DFT results

Cu4IrTi in F-43m (+2.4% biaxial strain in the (001) plane) was studied in HISS, where its cell volume per atom equals 12.8 Å^3/atom.
Within BLYP, AlMn3Nb2 in P4/mmm (on the lattice of V2Mn3Al) is found to have a density of electronic states g(E) within roughly 0.2 eV on either side of the Fermi level of 0.976 states/eV per atom, a spin polarization around the Fermi energy of -61.15 % and a largest on-site spin moment of 1.000 μB.
NiFeYBaO5 in P4mm was studied in r2SCAN, where its magnetization M equals 0.74 μ_B/atom.
Within PET-OMat-S (machine-learned potential), AlGa2As3 in I-4m2 (-2.4% biaxial strain in the (001) plane) is found to have a frequency of the lowest Γ-point optical mode (negative values denote imaginary frequencies) of 69.41 cm^-1.
Al7Ni2Nb2Ta in Cm (at 4 GPa) was studied in LDA+SOC, where its calculated energy band gap equals 0.00 eV.
Within r2SCAN+D3(BJ), C24H16 in P21 (at 2 GPa) is found to have a directionally averaged hole effective mass (harmonic mean) of 2.096 m0.
Al2Te2S3 in C2/m was studied in HSE06+D3 (remark: doubtful), where its average electron effective mass equals 0.56 m0.
Within HSE06, TiLa2CaP4 in P2/m is found to have a density of electronic states g(E) within roughly 0.2 eV on either side of the Fermi level of 0.093 states/eV per atom.
Ru2Ni4CoSi4 in P3m1 was studied in HSE06 (remark: doubtful: it includes the strain energy of another functional's geometry), where its ΔHf equals -0.33 eV atom⁻¹.
Within PBEsol, CuCr5Se8 in F-43m is found to have a length of lattice vector a of 10.33 angstrom, a density of 5.753 g/cc and a mean distance to the closest neighbouring atom of 2.411 angstrom.
CuMnZr2 in Immm was studied in optB88-vdW, where its density of electronic states g(E) within roughly 0.4 eV on either side of the Fermi level equals 0.885 states/eV per atom.
GaMnCo2 in P4/mmm (started as P4/mmm (form 2)) was studied in PBEsol, where its magnetization M equals 1.02 μ_B/atom. When GaMnCo2 (L21 full Heusler (Cu2MnAl type), Fm-3m) is measured, the saturation moment per atom is 1.012 μB (magnetometry).
InScZn3Se6 in R3 was studied in HSE06, where its calculated energy band gap equals 2.41 eV.
NiPdCoFe in P2/m was studied in PBEsol, where its density of electronic states g(E) within roughly 0.2 eV on either side of the Fermi level equals 0.918 states/eV per atom, its average Fermi velocity equals 3.203 10⁵ m/s, its spin polarization around the Fermi energy equals -67.48 % and its largest on-site spin moment equals 2.800 μB.
Within MACE-MPA-0 (machine-learned potential), WV in Pm-3m is found to have a cell volume per atom of 14.7 Å^3/atom.
Nb2PtSe6 in C2/m (+0.8% biaxial strain in the (010) plane) was studied in rev-vdW-DF2, where its cell volume per atom equals 22.2 Å^3/atom.
Al6Cu6Ti in Immm was studied in PET-OMat-S (machine-learned potential), where its G_VRH equals 64.94 GPa, its aggregate Young's modulus Y (VRH) equals 164.4 GPa, its Voigt-Reuss-Hill Poisson ratio ν_VRH equals 0.265, its polycrystalline longitudinal elastic wave velocity vl equals 6.109 km s⁻¹, its speed of sound (shear waves, polycrystal) equals 3.453 km s⁻¹ and its ΘD (elastic) equals 476.0 K.
SrLa2SnO6 in R3 (+2% biaxial strain in the (0001) plane) was studied in PBEsol, where its cell volume per atom equals 15.8 Å^3/atom.
Within PBEsol, MoSr3O6 in C2/m (at 5 GPa) is found to have a calculated minimum vertical band gap of 2.510 eV.
MoRbO3Cl in P21/m was studied in MACE-MPA-0 (machine-learned potential), where its frequency of the lowest Γ-point optical mode (negative values denote imaginary frequencies) equals 34.44 cm^-1.
Within r2SCAN, GaPd2Ti2Sb in Ama2 is found to have a cell volume per atom of 18.6 Å^3/atom.
Within PBEsol, chalcopyrite CuInS2 in I-42d is found to have an optical absorption threshold at 10 per micron of 1.618 eV, a reflectivity R(λ = 589 nm) of 29.57 %, an index of refraction n for 589 nm light of 2.955, an extinction coefficient κ (λ = 589 nm) of 1.068, an index of refraction n for 193 nm light of 2.117 and an extinction coefficient κ (λ = 193 nm) of 1.833. Experiment gives CuInS2 (I-42d) a refractive index of 2.6 (chalcopyrite).
Within LDA, WCuAl in Imma is found to have a density of electronic states g(E) within roughly 0.2 eV on either side of the Fermi level of 0.306 states/eV per atom.
CdAg2SiSe3Te in Cm (at 0.5 GPa) was studied in AK13, where its calculated energy band gap equals 1.41 eV.
Within HSE06, ScCsTe2 in Ama2 is found to have a calculated energy band gap of 2.39 eV.
RuMnLaBaO6 in I-4 was studied in MACE-MPA-0 (machine-learned potential) (remark: without LO-TO splitting), where its highest Γ-point phonon frequency equals 604 cm^-1.
Within r2SCAN, Al3Ni2CoRu2 in R3m (+3% uniaxial strain along [1-100], other dimensions held) is found to have a magnetization M of 0.36 μ_B/atom.
Within r2SCAN, Zr2SnSrO6 in R3 is found to have a bulk modulus of 76 GPa.
Within r2SCAN+rVV10, SrCdSCl2 in P2/m is found to have a directionally averaged hole effective mass (harmonic mean) of 0.810 m0.
TaHf2Si2Ge in Cmmm was studied in r2SCAN, where its density of electronic states g(E) within roughly 0.2 eV on either side of the Fermi level equals 0.453 states/eV per atom.
Within HSE06, ordered Ba0.25Sr0.75O2 in Pmm2 (+2.25% shear strain between [001] and [100]) is found to have a calculated energy band gap of 4.15 eV.
Within TASK, HgBa2As2 in Cmc21 (-0.8% biaxial strain in the (001) plane) is found to have a calculated minimum vertical band gap of 0.762 eV.